Calculated properties

Co3Cu (space group Pmmn) | HSE06 | density of states within about 0.2 eV of the Fermi level: 0.223 states/eV per atom | spin polarisation near the Fermi level: -0.09 % | largest spin moment on one atom: 2.143 μB
Cd₅Mg₂STe₆ (space group #8) | PBEsol | calculated smallest direct gap: 0.928 eV
Sn₃SeTe₂ (space group #164), +1% uniaxial strain along [0001] | r2SCAN (remark: without LO-TO splitting) | highest zone-center phonon: 140 cm-1
zirconium manganese palladium phosphide (Zr₄MnPdP₂) (space group #6) | r2SCAN | magnetic moment: 0.29 μB/atom
Hf3TiTe8, sheet | PBEsol | density of states within about 0.2 eV of the Fermi level: 0.338 states/eV per atom
NpB6 (space group P4/mmm) | PBEsol | magnetic moment: 0.00 μB/atom
strontium aluminum oxide (Sr₃Al₂O₆) (space group #139), +2.4% biaxial strain in the (100) plane | r2SCAN | hole mass (harmonic mean over directions): 1.106 m_e | energy relative to the unstrained cell: 7.635 meV/atom | mean in-plane stress, positive in tension: 3.940 GPa
LiPtPd2 (space group P4/mmm) | PET-OMat-S (machine-learned potential) | formation energy: -0.32 eV/atom
PbSnO3 (space group R-3), +3% uniaxial strain along [1-100] | r2SCAN | volume: 17.1 Å³/atom [experiment: unstrained PbSnO3 (Fd-3m): volume 15.39 Å³/atom (diffraction)]
hafnium nickel phosphide (Hf₄NiP) (space group #124) | r2SCAN | lattice constant a: 6.372 Å | lattice constant c: 5.260 Å | density: 12.50 g/cm³ | mean distance to the nearest neighbour: 2.684 Å
SrAt₂ (space group #164) | HSE06+D3 | elastic constant C33: 10.28 GPa | elastic constant C44: 3.08 GPa | Poisson's ratio (Hill average): 0.273
C₆H₁₀N₄O (space group #2) | vdW-DF-cx | calculated smallest direct gap: 3.955 eV